Simulation summary

formula  space group  case  experimental value  method  remark  result
ScCu2  I4/mmm  -  melting point 1263 K  DFT-PBEsol  -  near-Fermi-level density of states (DOS, window half-width ≈ 0.2 eV) 0.385 states/eV per atom; Fermi velocity averaged over the Fermi surface 5.022 10⁵ m/s; temperature of fusion (T_fus) 1119 K
sodium tetrafluoroaurate  I4/mcm  +2% biaxial strain parallel to (110)  -  DFT-PBEsol  doubtful  direction-averaged hole mass m_h (harmonic mean) 2.312 m_0
InGaN2  I-42d  -  -  LAK  doubtful: it includes the strain energy of another functional's geometry  energy difference ΔE with respect to the P-6m2 phase -302.2 meV per atom
FeNi  Pm-3m  -  FeNi (P4/mmm): volume 11.49 Å³/atom (diffraction)  DFT-PBEsol  -  volume 11.0 A^3/atom
rock-salt lanthanum phosphide  Fm-3m  -1.2% biaxial strain parallel to (001)  -  PBE0  doubtful: the step to a band edge, which was taken from another method's bands, may not hold here  calculated E_g^dir 1.087 eV
Pb2HfZrO6  P4/mmm  -  -  DFT (LDA)  without LO-TO splitting  highest optical phonon frequency at Γ 789 1/cm
scandium monotelluride  P6_3/mmc  -  -  DFT-PBEsol  -  near-Fermi-level density of states (DOS, window half-width ≈ 0.2 eV) 0.517 states/eV per atom
boron nitride  F-43m  +2% biaxial strain parallel to (001)  unstrained BN (cubic, F-43m): band gap 6.4 eV  DFT (LDA)  -  calculated energy band gap 3.82 eV
rubidium hexafluoroarsenate  R-3  -  -  WC  -  calculated E_g^dir 5.756 eV
antiperovskite Mn3GaC  Pm-3m  -  -  PW91  doubtful: it includes the strain energy of another functional's geometry  formation energy per atom -0.12 eV per atom
W3MoS2Se6  Pm  under uniaxial strain of -1.5% in the [010] direction  -  PET-MAD-S 1.6+D3(BJ) (machine-learned potential)  -  volume 19.9 A^3/atom
GeBi2SeTe3  -  2D sheet  -  optB88-vdW  doubtful  electron affinity χ 4.28 eV
In3GaTeSe3  Pm  -0.75% biaxial strain parallel to (001)  -  PBEsol+D3  -  direction-averaged hole mass m_h (harmonic mean) 0.154 m_0
Nb2Mo2CN3  P3m1  -  -  DFT-PBEsol  -  near-Fermi-level density of states (DOS, window half-width ≈ 0.2 eV) 0.257 states/eV per atom
AlAgCu2  P-3m1  -  -  DFT-PBEsol  -  Fermi velocity averaged over the Fermi surface 8.191 10⁵ m/s; Voigt–Reuss–Hill shear modulus 44.40 GPa; Young's modulus (Voigt–Reuss–Hill average) 119.6 GPa; second-order elastic constant C11 181.0 GPa; second-order elastic constant C12 108.8 GPa; second-order elastic constant C13 88.90 GPa
YMg3Si2  P6/mmm  1.5 GPa  -  PET-MAD-S 1.6 (machine-learned potential)  -  volume 20.2 A^3/atom